Calculated properties

According to r2SCAN+U, FeV₃O₉ (space group P6/mcc, No. 192) has a heat of formation of -2.20 eV atom⁻¹.
According to r2SCAN, Hf₃Ni₄Sb₄ (space group I-42m, No. 121) has a heat of formation of -0.67 eV atom⁻¹.
At the r2SCAN+rVV10 level, Rb₂SiBrF₅ (space group Pnma, No. 62) shows a heat of formation of -3.08 eV atom⁻¹.
When Tl6SBr4 (P4/mnc) is measured, the formation enthalpy is -791.3 kJ/mol (298 K, EMF). At the r2SCAN+rVV10 level, Tl₆SBr₄ (space group P4/mnc, No. 128) shows a heat of formation of -0.82 eV atom⁻¹.
At the HSEsol level, Cu₂MgSiTe₄ (space group I-4, No. 82) shows a heat of formation of -0.38 eV atom⁻¹.
At the PBE level, NaGd₂F₇ (space group C2/m, No. 12) shows a heat of formation of -3.74 eV atom⁻¹.
According to PBE, Ca₂TaN₃ (space group Cmc2₁, No. 36) has a heat of formation of -1.26 eV atom⁻¹.
At the HSE06 level, Na₂Ni₃O₆ (space group C2/m, No. 12) shows a heat of formation of -1.21 eV atom⁻¹.
At the r2SCAN level, Cs₂O₃(ClO₄) (space group Imm2, No. 44) shows a heat of formation of -0.71 eV atom⁻¹.
According to HSE06, BiCu₂In₃Te₄ (space group I-4m2, No. 119) has a heat of formation of -0.34 eV atom⁻¹.
According to r2SCAN, K₂NbI₄F₂ (space group I4/mmm, No. 139) has a heat of formation of -1.84 eV atom⁻¹.
At the PBEsol level, Li₂MnTeO₆ (space group R-3, No. 148) shows a heat of formation of -1.67 eV atom⁻¹.
At the r2SCAN+rVV10 level, Na₄SnSe₄ (space group P-42m, No. 111) shows a heat of formation of -0.98 eV atom⁻¹.
When Al4CO4 (Cmc21) is measured, the formation enthalpy is -2303 kJ/mol (powder, 298.15 K, vapour pressure measurements). At the PBE level, aluminum tetraoxycarbide (Al₄CO₄) (space group Cmc2₁, No. 36) shows a heat of formation of -2.26 eV atom⁻¹.
At the r2SCAN+U+rVV10 level, SmTbMn₂O₆ (space group P2₁/m, No. 11) shows a heat of formation of -3.05 eV atom⁻¹.
According to HSEsol, Ag2PdBr6 (space group Pnnm) has a heat of formation of -0.38 eV atom⁻¹.
According to vdW-DF-cx, MgSnO3 (space group R3c) has a heat of formation of -2.21 eV atom⁻¹.
At the r2SCAN+U+rVV10 level, BaCoO₂ (space group P3₁21, No. 152) shows a heat of formation of -2.08 eV atom⁻¹.
According to r2SCAN+rVV10, AgAuF₆ (space group Ia-3, No. 206) has a heat of formation of -1.21 eV atom⁻¹.
At the PBE level, Mo₅Si₂N₈ (space group R3m, No. 160) shows a heat of formation of -0.57 eV atom⁻¹.
According to r2SCAN, NaCuMnSe₂ (space group P2₁/m, No. 11) has a heat of formation of -0.85 eV atom⁻¹.
According to r2SCAN, Pa3Pt2Si4 (space group P-62m) has a heat of formation of -0.90 eV atom⁻¹.
According to HSE06, Lu₃TaO₄N₂ (space group P1, No. 1) has a heat of formation of -2.83 eV atom⁻¹.
According to r2SCAN, V₄MnRu₄Sn (space group R-3m, No. 166) has a heat of formation of -0.26 eV atom⁻¹.
At the PBE level, YCo₃Zn₂ (space group P6/mmm, No. 191) shows a heat of formation of -0.16 eV atom⁻¹.
According to r2SCAN+rVV10, Te₆ICl₂ (space group Cm, No. 8) has a heat of formation of -0.21 eV atom⁻¹.
At the r2SCAN level, magnesium hexafluorostannate (MgSnF₆) (space group R-3, No. 148) shows a heat of formation of -3.17 eV atom⁻¹.
At the r2SCAN level, CsPtSn (space group F-43m) shows a heat of formation of -0.27 eV atom⁻¹.
At the r2SCAN level, Be₉Al₂As₈ (space group P-4, No. 81) shows a heat of formation of -0.24 eV atom⁻¹.
At the r2SCAN+rVV10 level, MgSiH2F8 (space group P-1) shows a heat of formation of -2.96 eV atom⁻¹.
According to r2SCAN, ScNiSi (space group P-62m, No. 189) has a heat of formation of -0.84 eV atom⁻¹.
At the r2SCAN level, YSiF7 (space group P21) shows a heat of formation of -3.89 eV atom⁻¹.